## Fe$_{2}$Pt$_{3}$Ni$_{2}$ (space group Cm, No. 8), -2% (010) biaxial strain
GGA-PBEsol results
a-axis lattice constant: 8.526 Å
lattice parameter b: 2.723 Å
unit-cell parameter c: 7.630 Å
density: 15.32 g cm⁻³
mean nearest-neighbour distance: 2.502 Å
shortest Fe–neighbor distance in the first coordination shell: 2.420 Å

## PdCoIn4 (space group P4/mmm)
MS-PBEl results
volume per atom: 20.6 Å3/atom

## CsCd4N2As (space group P4/mmm)
r2SCAN meta-GGA results
reflectance at 589 nm: 32.40 %
real refractive index (589 nm): 3.192
extinction coefficient at 589 nm: 1.147
real refractive index (193 nm): 1.381
extinction coefficient at 193 nm: 1.440

## Ti6Ga2C (space group Fm-3m)
r2SCAN meta-GGA results
volume per atom: 15.2 Å3/atom

## gamma-TiCu (space group P4/nmm, No. 129)
r²SCAN+D3(BJ)-ATM results
average DOS within approximately ±0.2 eV of the Fermi level: 0.576 states/eV per atom
Fermi-surface average of v$_{F}$: 3.946 10⁵ m/s

## YNi4SnAl2 (space group R-3m), on the lattice of YNi4GaAl2
MACE-MPA-0 (machine-learned potential) results
incompressibility: 135 GPa

## Fe$_{3}$Sn (space group P6$_{3}$/mmc, No. 194)
HSE06 hybrid DFT results
net magnetization: 2.10 μ_B/atom
measured: net moment = 1.7 μB/atom (at 2 K, by SQUID magnetometry, on a single crystal)

## PbSiC$_{2}$ (space group Pmm2, No. 25), under 0.5 GPa
DFT-LDA results
volume per atom: 14.6 Å3/atom

## HfTiNi (space group Pnma, No. 62)
SevenNet-l3i5 (machine-learned potential) results
remark: without LO-TO splitting
highest-frequency Γ mode without LO–TO splitting: 238 1/cm

## GdCr2Ge2 (space group I4/mmm), on the lattice of NpCr2Ge2
HSE06 hybrid DFT results
average DOS within approximately ±0.2 eV of the Fermi level: 0.259 states/eV per atom
spin polarization ratio near the Fermi energy: -15.37 %
maximum site-projected spin moment: 7.102 μB

## HgPb$_{3}$Se$_{2}$Te$_{2}$ (space group Cmmm, No. 65), -1.2% (010) biaxial strain
r2SCAN meta-GGA results
volume per atom: 30.3 Å3/atom

## Ge6Si5C3 (space group Cm), +2% uniaxial strain along [001]
GGA-PBEsol results
volume per atom: 16.8 Å3/atom

## ZrPdPtTl (space group F-43m)
r2SCAN meta-GGA results
ΔH$_{f}$: -0.61 eV atom⁻¹

## Pd$_{3}$Zn (space group Imm2, No. 44)
GGA-PBEsol results
density: 11.22 g cm⁻³
mean nearest-neighbour distance: 2.565 Å
a-axis lattice constant: 2.895 Å
lattice parameter b: 8.838 Å
unit-cell parameter c: 4.451 Å
⟨d⟩ from the Pd site to its 12 NNs: 2.769 Å

## Ag$_{4}$InBi (space group F-43m, No. 216)
r2SCAN meta-GGA results
density: 9.995 g cm⁻³
mean nearest-neighbour distance: 2.967 Å
a-axis lattice constant: 7.947 Å
⟨d⟩ from the In site to its 16 NNs: 3.331 Å

## Mg4SeSTe2 (space group Aem2)
PET-MAD-S 1.6+D3(BJ) (machine-learned potential) results
ΔH$_{f}$: -1.31 eV atom⁻¹

## Ni$_{7}$AuAl$_{4}$ (space group Pm, No. 6)
MACE-MPA-0 (machine-learned potential) results
incompressibility: 166 GPa

## Ga5Al2As3Sb4 (space group R3m)
SevenNet-0 (machine-learned potential) results
incompressibility: 47 GPa

## SiO$_{2}$ (space group P6$_{3}$22, No. 182), -0.8% strain applied along the [0001] axis
TASK results
remark: doubtful
hole effective mass (harmonic mean over directions): 1.646 m₀

## LuNi$_{2}$ Laves phase
r²SCAN+rVV10 results
average DOS within approximately ±0.2 eV of the Fermi level: 0.585 states/eV per atom

## La2NiSnO6 (space group P4/mmm)
r2SCAN meta-GGA results
volume per atom: 12.8 Å3/atom

## NaMgSb (space group P4/nmm), +2% uniaxial strain along [110]
LAK results
hole effective mass (harmonic mean over directions): 0.331 m₀
uniaxial stress (+ tensile, − compressive): 0.424 GPa

## CaRhO$_{6}$Br (space group P312, No. 149), at the lattice parameters of SrRhO$_{6}$Br
r2SCAN meta-GGA results
incompressibility: 78 GPa

## YNbIr$_{2}$Sb$_{2}$ (space group Pmn2$_{1}$, No. 31)
BLYP results
calculated E$_{g}$ (direct): 1.040 eV

## V2MoGe2 (space group P4/mbm)
rMS-RPBEl results
ΔH$_{f}$: -0.23 eV atom⁻¹

## HfZrC2 (space group P-3m1)
WC results
remark: doubtful: it includes the strain energy of another functional's geometry
ΔH$_{f}$: -0.94 eV atom⁻¹

## Mg$_{4}$Co$_{8}$Al$_{3}$Si (space group Pm-3m, No. 221), at the lattice parameters of Mg$_{4}$Rh$_{8}$Al$_{3}$Si
OFR2 results
remark: doubtful
average DOS within approximately ±0.4 eV of the Fermi level: 0.839 states/eV per atom

## Mn2FeAs (space group F-43m), +2% biaxial strain in the (110) plane
BEEF-vdW results
remark: doubtful
average DOS within approximately ±0.2 eV of the Fermi level: 0.731 states/eV per atom
Fermi-surface average of v$_{F}$: 1.690 10⁵ m/s
spin polarization ratio near the Fermi energy: 97.39 %
maximum site-projected spin moment: 2.696 μB

## GaAlNSb (space group Cm), Cm order with 50% unlike pairs
HSE06 hybrid DFT results
remark: doubtful: a label or description may not fit the structure that was computed
average DOS within approximately ±0.4 eV of the Fermi level: 0.138 states/eV per atom

## TaNiPt (space group C2/m), at 6 GPa
r2SCAN meta-GGA results
volume per atom: 14.4 Å3/atom

## Cd$_{2}$Hg$_{3}$Se$_{2}$TeS$_{2}$ (space group Pm, No. 6), under 1.5 GPa
PET-OMAD-S+D3(BJ) (machine-learned potential) results
volume per atom: 26.4 Å3/atom

## Nb$_{5}$B$_{6}$ (space group Cmmm, No. 65), -0.5% (001) biaxial strain
r2SCAN meta-GGA results
volume per atom: 10.7 Å3/atom